Formula	Space group	System	lab value	Theory	Remark	Volume [Å3/atom]
Ag$_{2}$CdSiSe$_{2}$Te$_{2}$	#42	-	-	DFT (PBEsol)	-	27.7
cubic BaZrO3	Pm-3m	started as P4/mbm	volume = 14.73 Å³/atom (diffraction)	rigid-ion Morse (force field)	-	14.8
ordered AgCl$_{0.5}$I$_{0.5}$	#156	uniaxially strained by +1.5% along [11-20]	-	PET-OMAD-S (machine-learned potential)	-	29.6
Ca2YRuO6	C2/m	-	-	hybrid DFT (HSE06)	not the ground state	12.8
VTi$_{4}$S$_{6}$Se$_{4}$	#156	-	-	rVV10	-	20.4
TiRuAl$_{2}$	#216	(111)-plane biaxial strain: +2.25%	-	DFT (r2SCAN)	-	14.8
CdMg7S5Se3	P3m1	-	-	DFT (PBEsol)	-	24.1
Pb$_{2}$Sn$_{2}$MgTe$_{5}$	#160	-	-	PET-OMat-S (machine-learned potential)	-	32.7
CuCd$_{2}$ScTe$_{4}$	#40	-	-	DFT (PBEsol)	-	31.8
Rb3ErV2O8	P-3m1	+1.2% biaxial strain in the (11-20) plane	-	CHGNet 0.3.0 (machine-learned potential)	not the ground state	18.6
Sr2Cu2O5	Pbam	-	-	DFT (r2SCAN)	-	12.3
BaZnCd$_{6}$	#123	-	-	hybrid DFT (HSE06)	-	26.4
Pt$_{2}$Ni$_{3}$Al$_{5}$	#10	uniaxially strained by +1.2% along [001]	-	PET-OMat-S (machine-learned potential)	-	13.2
Pt$_{3}$PdNi$_{4}$	#99	-	-	EAM (force field)	-	12.7
CoNiCuAl$_{2}$	#156	at 3 GPa	-	DFT (r2SCAN)	-	12.7
MoCo$_{2}$Cu	#139	-	-	hybrid DFT (HSE06)	-	11.5
C$_{4}$H$_{10}$N$_{4}$O$_{2}$	#2	-	volume = 8.77 Å³/atom (295 K, diffraction)	r2SCAN+rVV10	-	8.0
titanium trisulphide (TiS$_{3}$)	#11	-	volume = 18.12 Å³/atom (293 K, diffraction)	DFT-LDA	-	17.2
AlB$_{3}$As$_{4}$	#160	uniaxially strained by +2% along [1-100]	-	DFT (PBEsol)	-	15.9
WRu3NiSi5	P4mm	-	-	MACE-MPA-0 (machine-learned potential)	-	12.6
Ba2AgSbO6	I4/m	-1.2% uniaxial strain along [001]	-	SevenNet-0+D3(BJ) (machine-learned potential)	-	14.8
C$_{5}$H$_{4}$N$_{2}$O$_{2}$	#11	uniaxially strained by -2% along [010]	unstrained C5H4N2O2 (P21/m): volume = 10.17 Å³/atom (293 K, diffraction)	rVV10	-	9.4
LaMnTiSi$_{2}$	#119	-	-	DFT (r2SCAN)	doubtful	19.2
Y$_{3}$As$_{4}$	#220	-	-	DFT (r2SCAN)	-	22.8
ordered Ta$_{0.25}$Nb$_{0.75}$W$_{0.5}$Mo$_{1.5}$	#71	at 6 GPa	-	DFT (r2SCAN)	-	16.0
HfTi3Si4	Pmmm	-	-	DFT (PBEsol)	-	14.9
C$_{7}$H$_{3}$F$_{2}$N	#11	at 4 GPa	C7H3F2N (P21/m) at ambient pressure: volume = 11.80 Å³/atom (172 K, diffraction)	rVV10	-	9.5
Hf$_{3}$InO	#63	(001)-plane biaxial strain: +3%	-	DFT (PBEsol)	-	17.7
Ru$_{2}$IrO$_{6}$	#164	(0001)-plane biaxial strain: +0.8%	-	MACE-MPA-0 (machine-learned potential)	-	9.9
SmIr$_{3}$B	#221	(001)-plane biaxial strain: -1.5%	-	DFT (r2SCAN)	-	14.9
Mn$_{3}$Ni$_{5}$	#65	uniaxially strained by +2% along [010]	-	DFT (PBEsol)	-	11.4
ordered Sn$_{0.5}$Ge$_{0.5}$Se	#166	uniaxially strained by +2% along [11-20]	-	PET-OMat-S (machine-learned potential)	-	25.3